{"formula": "ε-zinc dihydroxide(203)", "xc": "r²SCAN+rVV10", "remark": "perhaps lowered by a distortion", "specific surface energy [J/m^2]": 0.70}
{"formula": "Ag1 Ga1 Se4 Sn1", "sg": "I-4, No. 82", "xc": "the RPA on the bulk modulus (on r²SCAN's orbitals)", "B_0 (RPA) [GPa]": 33.5}
{"formula": "413 MAX phase AlTi4N3", "xc": "anisotropic Eliashberg theory in r²SCAN", "anisotropic Eliashberg T_c (r2SCAN) [K]": 0.0}
{"formula": "O15 Pt2 V8", "sg": "C2/c, No. 15", "xc": "r2SCAN meta-GGA", "bulk modulus B_0 [GPa]": 196}
{"formula": "Cd1 Cs1 Lu1 Te3(010)", "sg": "Cmcm, No. 63", "xc": "r²SCAN+rVV10", "specific surface energy [J/m^2]": 0.29}
{"formula": "F6 V1 Zr1", "sg": "Fm-3m, No. 225", "xc": "r²SCAN+U", "elastic shear modulus [GPa]": 35, "modulus of elasticity [GPa]": 92}
{"formula": "Ba2 H3 I1", "sg": "P-3m1, No. 164", "xc": "diffusion Monte Carlo on cohesion (with LDA's fixed nodes)", "cohesive energy E_coh from diffusion quantum Monte Carlo [eV per atom]": 3.16}
{"formula": "Al1 Cu1 S4 Zn2", "sg": "I-4, No. 82", "xc": "r2SCAN meta-GGA", "formation energy from the elements [eV per atom]": -0.97}
{"formula": "Ge6 Pd7 Sc4(321)", "sg": "Im-3m, No. 229", "xc": "r2SCAN meta-GGA", "specific surface energy [J/m^2]": 1.44}
{"formula": "As3 Ba1 Co5", "sg": "Cmcm, No. 63", "xc": "r2SCAN meta-GGA", "density [g cm⁻³]": 7.69, "energy relative to competing phases [meV/atom]": 92, "cohesive energy of the solid [eV per atom]": 4.11, "Fermi-level density of states [per eV per atom]": 0.50}
{"formula": "Co1 Cr1 Nb1", "sg": "Amm2, No. 38", "xc": "r2SCAN meta-GGA", "remark": "the magnetic order is undecided", "net magnetic moment μ [μB per atom]": 0.61}
{"formula": "Al2 Au7 Mg1(105)", "sg": "I4/mmm, No. 139", "xc": "r2SCAN meta-GGA", "specific surface energy [J/m^2]": 0.96}
{"formula": "Al3 Ge3 Y1", "sg": "R-3, No. 148", "xc": "r2SCAN meta-GGA", "bulk modulus B_0 [GPa]": 67}
{"formula": "In2 O7 V2", "sg": "Fd-3m, No. 227", "xc": "HSE06 hybrid DFT", "maximum magnetic moment on an individual atom [μ_B]": 0.81, "spontaneous magnetization [T]": 0.20, "energetic preference for ferromagnetism over the lowest-lying alternative ordering [meV per magnetic atom]": 2}
{"formula": "Br1 I2 Si1(021)", "sg": "C2/m, No. 12", "xc": "r²SCAN+rVV10", "specific surface energy [J/m^2]": 0.11}
{"formula": "Au3 Ba1 Sb1(011)", "sg": "Cmcm, No. 63", "xc": "r2SCAN meta-GGA", "specific surface energy [J/m^2]": 0.49}
{"formula": "Al2 Ba3 Ge2", "sg": "Immm, No. 71", "xc": "r2SCAN meta-GGA", "bulk modulus B_0 [GPa]": 36}
{"formula": "Cd1 F6 K2 Zn1", "sg": "P4/mmm, No. 123", "xc": "r2SCAN meta-GGA", "calculated band gap [eV]": 3.99}
{"formula": "Pd4AgTe", "sg": "P21/m", "xc": "the RPA on formation and cohesion (on r²SCAN's orbitals)", "cohesive energy in the random-phase approximation [eV per atom]": 3.42, "RPA-calculated E_form [eV per atom]": -0.209}
{"formula": "In1 O9 V3", "sg": "C2/c, No. 15", "xc": "r²SCAN+U", "net magnetic moment μ [μB per atom]": 0.00}
{"formula": "NaHoCl4", "sg": "P-1", "xc": "r²SCAN+rVV10", "remark": "4f moments left out", "net magnetic moment μ [μB per atom]": 0.00}
{"formula": "Al1 Sc1 Se3", "sg": "Ama2, No. 40", "xc": "diffusion Monte Carlo on cohesion (with LDA's fixed nodes)", "cohesive energy E_coh from diffusion quantum Monte Carlo [eV per atom]": 4.49}
{"formula": "CaNiN", "sg": "P42/mmc", "xc": "r2SCAN meta-GGA", "formation energy from the elements [eV per atom]": -0.76}
{"formula": "H6 Mg1 Sr2", "sg": "P-3m1, No. 164", "xc": "the RPA on a reaction (on r²SCAN's orbitals)", "energy cost of H2 loss within the random-phase approximation (RPA) [eV per molecule]": 0.87}
{"formula": "Cu3 Se4 Ti1", "sg": "P-43m, No. 215", "xc": "r2SCAN meta-GGA", "atomic volume [A^3/atom]": 22.3}
{"formula": "Rb2AsS3", "sg": "C2/m", "xc": "r2SCAN meta-GGA", "atomic volume [A^3/atom]": 34.6}
{"formula": "Br1 H3 Li4 O3", "sg": "P21/m, No. 11", "xc": "G0W0 with the Bethe-Salpeter equation (from r²SCAN)", "calculated E_g^opt (G0W0+BSE) [eV]": 6.99, "lowest G₀W₀-BSE excitation energy at Q = 0 [eV]": 6.99, "calculated excitonic binding energy entering the optical bandgap [eV]": 1.20}
{"formula": "Ca3 Pt1 Sr1(130)", "sg": "Cmmm, No. 65", "xc": "r2SCAN meta-GGA", "specific surface energy [J/m^2]": 0.50}
{"formula": "α-Sr2VO4", "sg": "I4/mmm, No. 139", "xc": "r²SCAN+U", "atomic volume [A^3/atom]": 13.3, "experiment": "volume = 13.22 Å³/atom (diffraction)"}
{"formula": "CoTeO3", "sg": "Pnma", "xc": "r2SCAN meta-GGA", "atomic volume [A^3/atom]": 12.0}
{"formula": "Be1 Ca1 O5 Y2(011)", "sg": "Pna21, No. 33", "xc": "r2SCAN meta-GGA", "remark": "may be polar", "specific surface energy [J/m^2]": 1.42}
{"formula": "Al1 Si1 Y1", "sg": "Cmcm, No. 63", "xc": "r2SCAN meta-GGA", "formation energy from the elements [eV per atom]": -0.67}